Simulation summary

Calculations on Ru2GeSi (space group P21/m) with MACE-MPA-0 (machine-learned potential) yield a formation energy of -0.44 eV/atom. With SevenNet-l3i5 (machine-learned potential), we obtain for bismuth ruthenium scandium oxide (Bi2RuScO6) (space group P4/mmm) a volume of 13.0 Å³/atom. Calculations on chromium(II) fluoride (CrF2) (space group P21/c) with DFT (LDA) yield a volume of 12.0 Å³/atom. Experimentally, CrF2 (P21/c) has a volume of 12.96 Å³/atom (diffraction). Calculations on MnRu6Al intermetallic (space group P4/mmm) with DFT-PBE yield a density of 10.42 g/cm³, a mean distance to the nearest neighbour of 2.651 Å, a lattice constant a of 3.789 Å, a lattice constant c of 7.638 Å and a mean distance from the Ru site to its 12 nearest neighbours of 2.687 Å. Calculations on TaNbCo4 (space group P-6m2) (+1.2% biaxial strain in the (0001) plane) with SevenNet-0 (machine-learned potential) yield an energy relative to the unstrained cell of 3.310 meV/atom and a mean in-plane stress, positive in tension of 3.382 GPa. Calculations on In2PSb (space group P3m1) (+1.5% uniaxial strain along [0001]) with B3LYP (remark: doubtful: the k-mesh, or the interpolation on it, may be too coarse) yield a calculated smallest direct gap of 0.531 eV. Calculations on indium gallium aluminum phosphide (InGa2Al2P5) (space group R3m) with DFT-PBEsol yield a density of 3.617 g/cm³, a mean distance to the nearest neighbour of 2.374 Å, a lattice constant a of 3.914 Å, a lattice constant c of 48.08 Å and a mean distance from the P site to its 4 nearest neighbours of 2.400 Å. Calculations on rock-salt lithium chloride (under uniaxial strain of -1% in the [111] direction) with PET-MAD-S 1.6 (machine-learned potential) yield an energy relative to the unstrained cell of 0.311 meV/atom and a uniaxial stress, positive in tension of -0.604 GPa. Calculations on tetragonal BaTiO3 (space group P4mm) with DFT-HSE06 yield a calculated band gap of 3.27 eV. In experiments on it, the band gap is 3.3 eV (tetragonal). With GFN1-xTB (tight binding), we obtain for WMoS2Se2 (space group P-6m2) (+1.5% isotropic strain within the (0001) plane) (remark: doubtful: it relaxed to a cell whose proportions differ from the given one's by over 8%; without LO-TO splitting) a highest zone-center phonon frequency of 390 cm-1. With DFT-PBE, we obtain for w-boron nitride (-0.75% isotropic strain within the (0001) plane) (remark: without LO-TO splitting) a highest zone-center phonon frequency of 1121 cm-1. When unstrained BN (hexagonal, AA' stacking, P63/mmc) is measured, the highest zone-centre phonon is 1367 cm⁻¹ (infrared spectroscopy). Calculations on zirconium titanium oxide (ZrTi3O8) (space group Cmmm) with DFT-PBE yield a hole mass (harmonic mean over directions) of 2.761 m_e.